Simulation summary

[PBE] BaSrNb2O6 (space group Fm-3m): bulk modulus = 172 GPa
[PBE+U] Gd2La3Ir2 (space group C2/c): formation enthalpy = -0.54 eV/atom
[r²SCAN+D3(BJ)] zinc-blende boron phosphide (space group No. 216): volume per atom = 11.5 Å^3/atom; vs experimental value: volume = 11.77 Å³/atom (diffraction)
[LDA] Ga2AsBr (space group R3m), +1% biaxial strain in the (0001) plane (remark: without LO-TO splitting): highest optical phonon frequency at Γ = 278 1/cm
[HSE06@PBE] monoclinic hafnium oxide (space group No. 14), [100] axis strained uniaxially by -1.5%: calculated min. direct gap = 5.901 eV; vs experimental value: unstrained HfO2 (monoclinic, P21/c): smallest direct gap = 5.61 eV (powder, 300 K, diffuse reflectance)
[SCAN] O₆PbSr₂Zr (space group No. 99) (remark: doubtful: it includes the strain energy of another functional's geometry): relative total energy (Amm2 phase taken as zero) = -0.63 meV per atom
[PBE+D3(BJ)] AsBrHg₂ (space group No. 160): formation enthalpy = -0.13 eV/atom
[PBEsol] yttrium fluoride (space group No. 225): mh* (harmonic average over directions) = 2.326 m₀
[AM05] ReV₄W₃Zr₄ (space group No. 12), [100] axis strained uniaxially by +2%: volume per atom = 17.1 Å^3/atom
[PBEsol] GePt₂Si (space group No. 4) (remark: doubtful: it includes the strain energy of another functional's geometry): formation enthalpy = -0.45 eV/atom
[PBE] AlGa₂LuO₆ (space group No. 146): ε(0) = 15.9
[LAK] Cd₅Hg₃S₇Se (space group No. 160) (remark: doubtful: it includes the strain energy of another functional's geometry): formation enthalpy = -0.61 eV/atom